MoSTe (space group P-3m1, No. 164), tellurium-site antimony (SbTe), 1/8 substitution / PBE+D3(BJ) / lattice constant a: 3.321 angstrom / c-axis length: 12.83 angstrom / avg. dopant–NN distance (3 neighbors): 2.771 angstrom / per-atom volume change ΔV/V0: -0.667 %
CdCl2 (space group R-3m, No. 166), isolated sheet, 3L / r²SCAN / ionisation energy: 8.3 eV
CaBe2Ge2 (space group P4/nmm, No. 129) / GGA-PBE / volume per atom: 16 Å3/atom; vs experiment: volume = 16.03 Å³/atom (diffraction)
SnPt2S2Se4 (space group C2, No. 5), isolated sheet, 2L / GGA-PBEsol / mh* (harmonic average over directions): 1.118 m0
L1₁-ordered PtCu, (11-20) face, film 8.2 angstroms in thickness / GGA-PBE / WF: 4.9 eV
ZrWAl6 (space group C2/m, No. 12), neutral hydrogen in an interstitial position (H_i), 24-atom supercell at +1% (001) epitaxial strain, {101} in tetragonal indexing / GGA-PBEsol / density of states within about 0.4 eV of the Fermi energy: 0.318 states/eV per atom
tetragonal WSi2 (space group I4/mmm, No. 139), (001) face, film 11.7 angstroms in thickness / GGA-PBE / γ_surf: 2.5 J/m^2
InGa4P5 (space group Cm), neutral P vacancy (site 4 of 5), 30-atom cell / GGA-PBE (remark: doubtful) / net magnetic moment of the simulation cell (spin only): 0.144 μB / maximum local spin moment: 0.016 μB
Hf2TaS5Se (space group Cm, No. 8), isolated sheet, 1 layer thick / PBE+D3(BJ) / cleavage energy: 0.5 J/m^2
Hf3SeS5, isolated sheet / PET-MAD-S 1.6 (machine-learned potential) / formation energy: -1.8 eV atom⁻¹
ordered Hf0.5Zr0.5S2 (space group P2/m, No. 10), neutral sulfur self-interstitial (S_i), 24 atoms per supercell, pure elements as reference / DFT-LDA (remark: doubtful: it includes the strain energy of another functional's geometry) / defect formation enthalpy ΔHf: 0.7 eV
tetradymite-type Sb2SeTe2 (space group R-3m, No. 166), isolated sheet, 2L / HSE06+D3(BJ) / computed Eg: 0.6 eV; vs experiment: bulk Sb2SeTe2 (R-3m): band gap = 0.34 eV (296 K, optical transmission)
BiSbSe2Te (space group R3m), sheet, 3 layers / HSE / computed minimum direct energy gap: 0.366 eV; vs experiment: bulk BiSbSe2Te (alloy, R-3m): band gap = 0.16 eV (300 K, onset of infrared transmittance)
β-tridymite SiO2 (space group P63/mmc, No. 194) / GGA-PBEsol / volume per atom: 17 Å3/atom; vs experiment: volume = 15.23 Å³/atom (diffraction)
ThAu2 (space group P6/mmm, No. 191), neutral helium in an interstitial position (He_i), supercell size: 36 atoms / r²SCAN / density of states within about 0.4 eV of the Fermi energy: 0.619 states/eV per atom
hcp Co (space group P63/mmc), (0001) surface, 6.0 Å film / GGA-PBEsol / density of states within about 0.2 eV of the Fermi energy: 1.206 states/eV per atom / spin polarization near EF: -74.70 % / maximum local spin moment: 1.798 μB